At the HISS+SOC level, cubic In6Al2PtO8 [Fm-3m] (remark: doubtful) shows a direction-averaged hole mass m_h (harmonic mean) of 1.556 m_0. At the r²SCAN level, a neutral native Mn interstitial in trigonal RbMnO6I [P312] (27-atom host supercell, chemical potentials taken from the elemental phases) shows an E_form of -0.11 eV. According to LDA, orthorhombic MgNiSi [Pnma] (remark: doubtful: it includes the strain energy of another functional's geometry) has a ΔH_f of -0.50 eV/atom. According to PBEsol, hexagonal La2AsSb [P6_3/mmc] has a ΔH_f of -1.31 eV/atom. At the HSE06 level, triclinic Co4Se4BrCl3 [P1] shows a theoretical electronic band gap of 2.09 eV. At the PET-OMat-S (machine-learned potential) level, hexagonal Zr3NiIrPdAl3 [P-6] shows a bulk modulus of 138 GPa. At the HSE06 level, the (1 0 0) surface plane of orthorhombic Cs3AuGe4 [Pmmn] (10.7 Å thick film) shows a surface energy of 0.27 J m-2. At the PET-MAD-S 1.6 (machine-learned potential) level, tetragonal Ba2La2Zr3TiN10 [I4mm] shows a ΔH_f of -1.38 eV/atom. According to PET-OMat-S (machine-learned potential), a neutral Pt-on-W antisite in tetragonal W2RuPt [I4/mmm] (32-atom host supercell, chemical potentials taken from the elemental phases) has an E_form of 0.15 eV. According to PBEsol, a neutral Mo vacancy (next to 8 Mo) in Ta3Mo5 [Im-3m] (32-atom cell) has a DOS near E_F (about ±0.4 eV) of 0.695 states/eV per atom. According to r²SCAN, tetragonal MgSc3Ir2 [P4/mmm] has a DOS near E_F (about ±0.2 eV) of 0.375 states/eV per atom. According to PBEsol, the (1 0 0) surface plane of tetragonal Ti2PdSi2 [P4/mbm] (6.2 Å thick film) has a DOS near E_F (about ±0.2 eV) of 0.801 states/eV per atom. According to r²SCAN, an Ag-for-Ni substitution (site 2 of 4) in tetragonal Mn2Fe5Ni7 [P4/mmm] (doped with 7.14% silver) has a DOS near E_F (about ±0.4 eV) of 0.567 states/eV per atom, a spin polarization ratio near the Fermi energy of -40.68 %, a net spin magnetisation per cell of 50.08 μ_B and a largest local magnetic moment (spin contribution) of 3.437 μ_B. At the PBEsol level, tetragonal Y2RuPt3Ga4 [P-4m2] shows a DOS near E_F (about ±0.4 eV) of 0.518 states/eV per atom. According to PET-OMat-S (machine-learned potential), a neutral Sb-on-Al antisite (next to 4 As) in tetragonal GaAlAsSb [P-4m2] (32-atom host supercell, chemical potentials taken from the elemental phases) has an E_form of 2.00 eV. According to r²SCAN, the (0 1 0) surface plane of monoclinic La3Co2Ga3 [C2/m] (4.4 Å thick film) has a DOS near E_F (about ±0.2 eV) of 0.715 states/eV per atom. At the PBEsol level, monoclinic BaGaGeSb3 [P2_1/m] (remark: doubtful: it relaxed to a cell whose proportions differ from the given one's by over 8%) shows a volume of 29.7 Å³ per atom. At the N12-SX level, orthorhombic YWB4 [Pbam] shows a theoretical lowest direct band-gap energy E_dir of 0.562 eV. At the HSE06 level, monoclinic Li2In2SiS6 [Cc] shows a theoretical widest gap in the density of states around E_F of 3.297 eV and a theoretical electronic gap between occupied and empty levels of 3.297 eV. Measurements on it find a band gap of 3.61 eV (powder). According to HSE06, the (0 1 0) surface plane of monoclinic Zr8CN2 [C2/m] (3.8 Å thick film) has a DOS near E_F (about ±0.2 eV) of 0.859 states/eV per atom. According to r²SCAN, the (0 1 0) surface plane of monoclinic CoFe2Se4 [C2/m] (8.7 Å thick film) (remark: doubtful) has a DOS near E_F (about ±0.2 eV) of 0.423 states/eV per atom, a spin polarization ratio near the Fermi energy of -5.27 % and a largest local magnetic moment (spin contribution) of 2.695 μ_B. At the PET-OMat-S (machine-learned potential) level, the (1 1 0) surface plane of orthorhombic Nb2W2Mo [Fmm2] (9.1 Å thick film) shows a surface energy of 2.85 J m-2. At the rVV10 level, an ultrathin sheet of trigonal Ca2CdI6 [P-31m] (layer count 2) shows a cleavage energy E_cl of 0.25 J m-2. At the r²SCAN+D3(BJ)-ATM level, triclinic HgZnTe2 [P1] shows a theoretical widest gap in the density of states around E_F of 0.490 eV and a theoretical electronic gap between occupied and empty levels of 0.490 eV. According to HSE12, the (1 0 0) surface plane of orthorhombic MgHg2S3 [Cmc2_1] (6.1 Å thick film) has a theoretical lowest direct band-gap energy E_dir of 3.396 eV. At the r²SCAN level, a Sb-for-Te substitution in trigonal Zr4S2Se5Te [P3m1] (substituted fraction x = 1/4) shows a DOS near E_F (about ±0.4 eV) of 0.171 states/eV per atom. According to r²SCAN+rVV10, an ultrathin sheet of rhombohedral GeBi2S4 [R-3m] (layer count 2) has an ionization energy of 6.16 eV. At the LDA level, the (101) surface of Rh2In2Sn [P4/mbm] (11.4 Å film) (remark: doubtful: it includes the strain energy of another functional's geometry) shows a surface energy of 1.42 J m-2. At the TASK level, the (1 1 0) surface plane of tetragonal MnAl4 [I4/m] (8.8 Å thick film) shows a total magnetic moment per atom of 0.71 μ_B/atom. At the PBEsol level, the neutral F vacancy in rhombohedral RaSnF6 [R-3] (24-atom supercell) shows a theoretical widest gap in the density of states around E_F of 2.901 eV and a theoretical electronic gap between occupied and empty levels of 0.513 eV. At the HSE06 level, a neutral H interstitial defect in rhombohedral BaSrMgPd [R3m] (28-atom supercell) shows a DOS near E_F (about ±0.4 eV) of 0.593 states/eV per atom. At the HSE06 level, a (100) slab of YbAu2Si2 (roughly 11 angstroms thick) shows a work function of 4.46 eV.